First-principles data

| crystal | symmetry | system | method | theoretical Eg [eV] | lab value |
|---|---|---|---|---|---|
| Co2NiSi6 | P-3m1 | under biaxial strain of -1.2% in the (11-20) plane | DFT-PBE | 0.0 | - |
| PtNi3Si4 | Pm | under 2.5 GPa | revPBE | 0.0 | - |
| AlInGa2As4 | P-4m2 | -2.25% uniaxial strain along [110], other dimensions held | DFT-PBEsol | 0.4 | - |
| InGa3PAs3 | Pm | under uniaxial strain of -0.75% in the [010] direction | revTPSS | 0.3 | - |
| PdGe2 | Cmce | - | DFT (LDA) | 0.0 | - |
| ScB2N3 | P-3m1 | same cell size and shape as AlB2N3 | DFT (LDA) | 0.0 | - |
| LaYTa2O8 | P2 | under biaxial strain of +1% in the (010) plane | DFT-PBEsol | 3.9 | - |
| In2GaAlSe6 | R3 | under uniaxial strain of +1.5% in the [0001] direction | DFT-PBEsol | 0.0 | - |
| PtCo3SiS2 | R-3m | under 15 GPa | RPBE | 0.0 | - |
| Al2B3As5 | R3m | - | HSEsol | 1.0 | - |
| NbP | I4_1md | under biaxial strain of -3% in the (001) plane, other dimensions fixed | DFT-PBE | 0.0 | unstrained NbP (I41md): band gap 0 eV (a metal, no gap) |
| wurtzite CuCl | P6_3mc | +2% uniaxial deformation along [1-100], cell otherwise fixed | PBE+D3(BJ) | 1.0 | unstrained CuCl (F-43m): band gap 3.39 eV (2 K) |
| Sb3AsSe3 | R3m | under uniaxial strain of +2.4% in the [1-100] direction | PBE+D3(BJ) | 0.8 | - |
| zinc-blende AlP | F-43m | under biaxial strain of +1% in the (110) plane, other dimensions fixed | DFT-PBEsol | 1.4 | unstrained AlP (F-43m): band gap 2.45 eV (300 K, indirect) |
| Ga3NPAs | Cm | under biaxial strain of +2% in the (001) plane, other dimensions fixed | LAK | 0.4 | - |
| rutile TiO2 | - | under +0.75% shear between [100] and [001] | GFN1-xTB (tight binding) | 1.5 | unstrained TiO2 (rutile, P42/mnm): band gap 3.0 eV (direct) |